Simulation summary

Mg7S5Se2 (R-3m, rhombohedral), -2.4% equibiaxial strain in (0001)
functional: HSEsol
computed band gap Eg: 2.68 eV

intermetallic ScPdCu3Ni (R3m, rhombohedral), +1.5% equibiaxial strain in (0001)
functional: MS2
computed band gap Eg: 0.00 eV

GeSeS (P2/m, monoclinic)
functional: r2SCANh
remark: doubtful: the k-points may have missed a band edge, or a crossing of bands
computed band gap Eg: 0.37 eV

C4H5N3O5 (P-1), +1.5% biaxial strain in the (001) plane, other dimensions held
functional: HSE06+D3
computed band gap Eg: 3.79 eV

iron telluride Fe2Te3 (R-3, rhombohedral)
functional: HSE06
computed band gap Eg: 0.00 eV

Nb2S3Te, isolated sheet, uniaxial strain of -0.8% parallel to the shortest primitive vector
functional: HSE06
computed band gap Eg: 0.00 eV

C8H10ClN3O (P-1, triclinic), at 0.5 gigapascals
functional: DD-RSH-CAM
computed band gap Eg: 5.22 eV

lead iron bismuth oxide Pb2FeBiO6 (Fm-3m, cubic)
functional: MS-B86bl
computed band gap Eg: 0.00 eV

anti-ThCr2Si2-type Gd2BiO2, +1.5% shear deformation between [001] and [100]
functional: HSE06
computed band gap Eg: 0.00 eV

Na2ZrSeO6 (R-3), on the lattice of Na2ZrTeO6
functional: PBEsol
computed band gap Eg: 1.07 eV

Zr2TiSn2Se10 (P3m1), -2.4% uniaxial strain along [1-100]
functional: r2SCAN+D3(BJ)
computed band gap Eg: 0.22 eV

FeB-type TiSi (Pnma)
functional: HSE12s
computed band gap Eg: 0.00 eV
measured: band gap 0 eV (metallic, no gap)

hafnium tin tungsten oxide HfSnW2O10 (Cm, monoclinic)
functional: HSE06
computed band gap Eg: 1.68 eV

C6N6O3 (P21, monoclinic), +0.75% equibiaxial strain in (001)
functional: r2SCAN+D3(BJ)
computed band gap Eg: 2.92 eV

intermetallic MgZnPt6 (Fm-3m, cubic), -2.4% equibiaxial strain in (111)
functional: BEEF-vdW
computed band gap Eg: 0.00 eV

cesium sodium zinc fluoride Cs2NaZnF6 (Fm-3m, cubic), -0.5% equibiaxial strain in (111)
functional: HSE03+SOC
computed band gap Eg: 0.00 eV

Pb4GeSi7 (P3m1), at 2 GPa
functional: LAK
computed band gap Eg: 0.00 eV

vanadium nickel selenide VNi3Se4 (P-42m, tetragonal), +1% equibiaxial strain in (001)
functional: HSEsol
computed band gap Eg: 0.00 eV

Sn2TiO4 (P42/mbc)
functional: mBEEF
computed band gap Eg: 1.26 eV
measured: optical gap 1.5 eV (roughly, the onset of the photovoltage, at an unstated temperature, by surface photovoltage spectroscopy, on a powder)

O (C2/m)
functional: PBEsol+D3(BJ)
computed band gap Eg: 1.19 eV

Cu2ScAlSe4 (Aem2)
functional: r2SCAN
computed band gap Eg: 0.50 eV

sodium lithium indium fluoride NaLi2InF6 (R3, rhombohedral)
functional: HSE06
computed band gap Eg: 7.67 eV

PbZn3S3Te (R3m, rhombohedral)
functional: r2SCAN
computed band gap Eg: 0.55 eV

CsScSSe (R3m, rhombohedral)
functional: HSE06
computed band gap Eg: 2.34 eV